Compound  Space group  System  Theory  Result  experimental value
tetragonal Cs$_2$O$_{12}$SrV$_4$  P4/mmm, No. 123  -  DFT (r2SCAN)  m$_e$* 2.39 m₀  -
tetragonal barium titanate  P4mm, No. 99  (001)-plane biaxial strain: -1%  DFT (PBEsol)  energy difference ΔE with respect to the unstrained lattice 2.553 meV/atom; average in-plane normal stress (+ tensile, − compressive) -3.078 GPa  -
LaTaO4  P-4m2  -  MACE-MPA-0 (machine-learned potential)  volume 13 Å3/atom  LaTaO4 (Cmc21): volume 13.70 Å³/atom (diffraction)
SnGe7  Cm  at 2 GPa  PET-MAD-S 1.6 (machine-learned potential)  volume 24 Å3/atom  -